* C6H6Br2N2O (space group P-1, triclinic): r2SCAN+D3(BJ)-ATM (remark: doubtful) directional harmonic mean hole mass ⟨1/m_h*⟩⁻¹ 3.862 m₀
* CuAgIrBr6 (space group R3, rhombohedral): optPBE-vdW (remark: doubtful: the smearing may have much effect on the result) near-E_F spin polarization -39.62 %, maximum atom-resolved spin moment 0.304 Bohr magnetons
* C4H12F4O2Se2Sn2 (space group P-1, triclinic), 1.5 GPa: DD-r2SCANH calculated energy band gap 6.11 eV
* BaRhIrSn2 (space group I-4m2), +2.4% biaxial strain in the (100) plane: DFT-r2SCAN lattice constant c 12.32 Å, density ρ 8.929 g/cm³, ⟨d_NN⟩ 2.809 Å, shortest Ir–X distance (X in the first shell) 2.607 Å, longest Ir–neighbour distance in the first coordination sphere 2.637 Å, ε_zz (z normal to the (100) plane) -1.830 %
* Sc2Rh4ZnPb (space group R-3m, rhombohedral): DFT-HSE06 enthalpy of formation -0.96 eV per atom
* Zr2TiS2Se4 (space group P3m1, trigonal): rev-vdW-DF2 atomic volume 23.0 Å^3/atom
* americium dioxide (AmO2) (space group I41/amd, tetragonal): PBEsol+U net magnetization 1.67 μB per atom
* Ti2TaMo5 (space group P42/mmc, tetragonal): OFR2 (remark: doubtful: it includes the strain energy of another functional's geometry) enthalpy of formation -0.10 eV per atom
* platinum monoboride (PtB) (space group I4/mmm, tetragonal): DFT-r2SCAN atomic volume 13.7 Å^3/atom [experiment: PtB (P63/mmc): volume 9.91 Å³/atom (diffraction)]
* CaB2S4 (space group I4/m, tetragonal): DFT-PBEsol CBM effective mass 0.50 m₀
* PbSiGe2 (space group Pmm2): PET-OMat-S (machine-learned potential) atomic volume 27.3 Å^3/atom
* BaBe2CdB2O6F2 (space group P-3, trigonal), at the lattice parameters of BaBe2ZnB2O6F2: HSE06+BSE lowest direct exciton binding energy 1.187 eV, index of refraction at 589 nm (excitons included) 1.746
* Ga2CS (space group P-4m2): AFQMC cohesion energy 4.353 eV per atom
* Ca3AsClBr2 (space group P4/mmm, tetragonal): DD-r2SCANH calculated energy band gap 3.21 eV
* GaBP2 (space group P-4m2, tetragonal): DFT-PBEsol (remark: without LO-TO splitting) highest-frequency Γ mode without LO–TO splitting 677 cm-1
* Hf2ZrTiO8 (space group C2/m): DFT-HSE06 CBM effective mass 1.08 m₀
* BaCu4Se3 (space group Cmcm, orthorhombic), +3% equibiaxial strain in (100), other strain components zero: DFT-PBEsol mean density of states in a window of roughly ±0.4 eV centred on E_F 0.101 states/eV per atom, strain-induced change in total energy 13.38 meV/atom, ⟨σ_∥⟩ (tension positive) 3.509 GPa
* BaYCo2O5 (space group P4/mmm, tetragonal), NM calculation: DFT-r2SCAN mean density of states in a window of roughly ±0.2 eV centred on E_F 0.634 states/eV per atom, E − E(FM start) 280.1 meV per Co atom
* Nb4GaC3 (space group P63/mmc, hexagonal), (0001) plane strained biaxially by -1.6%: DFT-r2SCAN ε_zz (z normal to the (0001) plane) 1.335 %
* KGaTe2 (space group Cccm): WC CBM effective mass 0.81 m₀
* Bi4Te3S3 (space group Cm, monoclinic): DFT (LDA) calculated direct gap E_g,dir 0.847 eV [experiment: Bi2Te1.5S1.5 (alloy, R-3m): band gap 0.2 eV (ARPES at 10-80 K)]
* CH4N2Se (space group P21212, orthorhombic): TASK calculated direct gap E_g,dir 3.930 eV
* C7H5NO5 (space group P-1, triclinic), (100) plane strained biaxially by +0.8%: r2SCAN+D3(BJ) directional harmonic mean hole mass ⟨1/m_h*⟩⁻¹ 2.874 m₀
* HgCd2SSe2 (space group Cm, monoclinic): DD-RSH-CAM calculated energy band gap 1.31 eV
* C4Cl3CoO4Ge (space group R3, rhombohedral), at the lattice parameters of C4Cl3CoO4Si: r2SCAN+D3(BJ) bulk modulus K 10 GPa
* Sc4AgNi2Li (space group R-3m, rhombohedral): r2SCAN+rVV10 atomic volume 17.3 Å^3/atom
* MoPtAl (space group Cmmm): DFT-HSE06 calculated energy band gap 0.00 eV
* ScNb4Fe5 (space group P4/mmm, tetragonal): TPSS calculated energy band gap 0.00 eV
* Na2CuPS4 (space group I-42m): DFT-HSE06 calculated direct gap E_g,dir 2.482 eV, median optical transition energy 6.859 eV
* Be2Ge2P3Bi (space group C2, monoclinic): DFT-HSE06 calculated direct gap E_g,dir 1.233 eV, directional harmonic mean hole mass ⟨1/m_h*⟩⁻¹ 0.209 m₀
* GaAl6Sb4As3 (space group R3m, rhombohedral), (0001) plane strained biaxially by -1.5%: PET-OMAD-S (machine-learned potential) strain-induced change in total energy 4.325 meV/atom, ⟨σ_∥⟩ (tension positive) -1.801 GPa
* Ti5Cu7 (space group P-3m1, trigonal): EAM (force field) elastic constant C44 24.39 GPa, isotropic Poisson ratio (VRH) 0.353, polycrystalline P-wave velocity 4.982 km/s, polycrystalline shear wave velocity 2.372 km/s, Debye temperature derived from elastic moduli 329.0 K